Ca13Cd4O17 (P4/mmm) by LAK => calculated density 4.14 g/cm3
BaCdTiTe4 (Ama2) by r2SCAN+rVV10 => shear modulus μ 13 GPa, Young's modulus 34 GPa
Zr2SnO6 (P42/mnm) by DFT (r2SCAN) => formation energy -3.05 eV per atom
CsGaRhRuO6 (C2221) by r2SCAN+rVV10 => calculated density 5.14 g/cm3, energy relative to competing phases 56 meV/atom, cohesive energy (E_coh) 4.79 eV per atom
KTa6Se8 (P-3) by DFT (r2SCAN) => mean atomic volume 20.6 Å³/atom
Pt4Cu3Au12 (P63/m) by DFT (r2SCAN) => calculated density 17.96 g/cm3, energy relative to competing phases 87 meV/atom, cohesive energy (E_coh) 3.95 eV per atom, density of states at the Fermi level 0.32 per eV per atom
WC-type RuB, (11-21) slab by DFT (r2SCAN) => surface energy σ 2.84 J/m²
Ti4Mo2CoAl (R-3m) by DFT (r2SCAN) (remark: the magnetic order is undecided) => largest atomic magnetic moment 0.73 Bohr magnetons, saturation magnetization 0.01 T, unsigned degree of spin polarisation at E_F 6 %, energy advantage of parallel spin alignment over the best alternative arrangement -0.2 meV per magnetic atom
Bi2ThO4S (P2/m) by DFT (r2SCAN) => net magnetization 0.00 μB per atom
cubic perovskite AgNiF3 (Pm-3m) by DFT (r2SCAN) => largest atomic magnetic moment 1.68 Bohr magnetons, saturation magnetization 0.00 T, energy advantage of parallel spin alignment over the best alternative arrangement -119 meV per magnetic atom
Zn2Mo3O8 (P63mc) by hybrid DFT (HSE06) => calculated E_g (direct) 2.93 eV [expt.: smallest direct gap 1.9 eV (single crystal, photoelectrochemical photocurrent spectrum)]
Cu2TaPdTe4 (P-42m) by DFT (r2SCAN) => bulk elastic modulus 31 GPa
AcRhSi3 (I4mm) by DFT-PBEsol => net magnetization 0.00 μB per atom
MgMnO4 (P-1) by DFT (r2SCAN) => calculated density 3.35 g/cm3, energy relative to competing phases 163 meV/atom, cohesive energy (E_coh) 4.61 eV per atom
Ta11Pd20Hg8 (Immm) by r2SCAN+rVV10 => mean atomic volume 17.1 Å³/atom
Ta3W4C3 (I4/mmm) by DFT (r2SCAN) => formation energy -0.41 eV per atom
Sr2Nb6OF16 (I4/m) by DFT (r2SCAN) => bulk elastic modulus 29 GPa
BiSbSe2S2 (Cmc21) by vdW-DF-cx => formation energy -0.28 eV per atom
La3Os4Ir2 (P-3m1), (0001) slab by r2SCAN+rVV10 => surface energy σ 1.79 J/m²
RbNaLu2O4 (P63/mmc) by DFT (r2SCAN) => shear modulus μ 60 GPa, Young's modulus 149 GPa
WCo7 (P-6m2) by DFT (r2SCAN) => elongation ratio of the Wulff shape 1, equilibrium crystal shape (ECS) flatness 1.01, Wulff area fraction of the main facet family 36 %, Wulff-averaged surface energy 2.55 J/m², ΔE_f (5 nm particle) 0.384 eV per atom, Wulff shape sphericity Ψ 0.95
BaLaTe2 (R-3m), (10-14) slab by r2SCAN+rVV10 => WF 2.50 eV
Mn3InB (Pm-3m) by DFT (r2SCAN) => largest atomic magnetic moment 3.20 Bohr magnetons, saturation magnetization 1.63 T, unsigned degree of spin polarisation at E_F 25 %, energy advantage of parallel spin alignment over the best alternative arrangement 63.3 meV per magnetic atom
MnIrB (Cmcm), (101) slab by DFT (r2SCAN) => WF 4.86 eV
Rb2LiGe3As (P213) by hybrid DFT (HSE06) => calculated electronic band gap 2.08 eV
Tl2ThTe3 (Pnma) by r2SCAN+rVV10 => bulk elastic modulus 26 GPa
Rb3SbTe3 (P213) by hybrid DFT (HSE06) => calculated E_g (direct) 2.44 eV
La5Ga2Si2O4Cl2 (P-4m2) by r2SCAN+rVV10 => calculated density 5.53 g/cm3, energy relative to competing phases 80 meV/atom, cohesive energy (E_coh) 5.87 eV per atom, density of states at the Fermi level 0.22 per eV per atom
HoErReB6 (Pbam), (041) slab by r2SCAN+rVV10 => surface energy σ 2.72 J/m²
CsAg2I3 (P-4m2) by r2SCAN+rVV10 => mean atomic volume 38.4 Å³/atom [expt.: CsAg2I3 (Pnma): volume 39.52 Å³/atom (diffraction)]
Rb3AsSe4 (Pnma), (010) surface by DFT (r2SCAN) => surface energy σ 0.20 J/m²
Sr5O4 (I4/m) by hybrid DFT (HSE06) => calculated electronic band gap 0.56 eV